| Crystal | Space group | System | Method | Result | experimental value |
|---|---|---|---|---|---|
| Cr2MoC | Cmcm | (131) facet, NM calculation | DFT-r2SCAN | work function Φ 4.39 eV | - |
| Th2CH2 | P-3m1 | - | DFT-r2SCAN | bulk modulus B_0 118 GPa | - |
| Al5Cd | P6/mmm | (20-21) facet | r²SCAN+rVV10 | work function Φ 4.19 eV | - |
| V2Tl4O7 | P-3m1 | (20-21) facet | DFT-r2SCAN | surface energy γ 0.28 J/m2 | - |
| Ag3Pd2Y3 | Cmcm | (130) facet | r²SCAN+rVV10 | work function Φ 3.50 eV | - |
| Na4SeO5 | P-1 | - | DFT-r2SCAN | rigidity modulus 37 GPa; Young's modulus E 89 GPa | - |
| CdPr2Si2 | P4/mbm | (110) facet | DFT-r2SCAN | surface energy γ 1.13 J/m2 | - |
| Ta4Sr3O12 | Im-3m | (310) facet | DFT-r2SCAN | surface energy γ 1.27 J/m2 | - |
| Ta3Sc2Ge4 | P2_1/c | (110) facet | DFT-r2SCAN | work function Φ 3.49 eV | - |
| C15 Bi2Cs | - | - | r²SCAN+rVV10 | net magnetic moment μ 0.00 Bohr magnetons per atom | - |
| A-site-ordered perovskite YCu3Mn4O12 | Im-3 | - | DFT-r2SCAN | volume per atom 9.5 Å³/atom | volume = 9.63 Å³/atom (diffraction) |
| WGdSi | P4/nmm | - | DFT-r2SCAN | maximum local magnetic moment 7.23 Bohr magnetons; magnetization 1.49 T; spin polarization ratio at the Fermi energy (absolute value) 19 %; lowest energy among non-FM spin configurations, referenced to FM 7 meV per magnetic atom | - |
| ZnMgS2 | P-4m2 | - | r²SCAN+rVV10 | rigidity modulus 26 GPa; Young's modulus E 69 GPa | - |
| GaBiTe2 | R-3m | - | r²SCAN+rVV10 | formation energy from the elements -0.21 eV/atom | - |
| ThSc2N3 | P-3m1 | - | DFT-r2SCAN | calculated band gap 0.00 eV | - |
| ZrNiSi2 | Cmcm | - | DFT-PBEsol | formation energy from the elements -0.84 eV/atom | - |
| HfO2 | Pbcn | neutral Hf vacancy, at the Hf-rich extreme | DFT-r2SCAN | defect formation energy 17.05 eV | - |
| MoSr3O6 | R-3 | Se in an interstitial position | r²SCAN, against HSE06's band edges | position of the defect's donor level below E_CBM 1.31 eV; energy separation between the deepest defect level and the nearest band edge 1.56 eV | - |
| Sn2Te5 | C2/m | interstitial S | the study of a defect (r²SCAN+rVV10, against HSE06's band edges) | defect formation energy at mid-gap under the most favorable growth conditions 1.17 eV; midgap interstitial formation energy E_form relative to the elemental phase 0.68 eV | - |
| TlNaS3 | Cm | - | r²SCAN+rVV10, without spin-orbit coupling, over all directions | m_e* 0.41 mₑ | - |
| RuTeSe | P2_13 | - | an optimally tuned hybrid (PBE-based, with a spin-orbit correction) | calculated E_g^dir − E_g (optimally tuned hybrid) 0.26 eV | - |
| Sn3Sr24GeO32 | Pm-3m | - | r²SCANh | calculated band gap 3.39 eV | - |
| MoIn6O12 | R-3 | - | an optimally tuned hybrid with spin-orbit coupling | calculated band gap 3.86 eV | - |
| ZnSc6Te2 | P-62m | - | r²SCAN+rVV10 | net magnetic moment μ 0.00 Bohr magnetons per atom | - |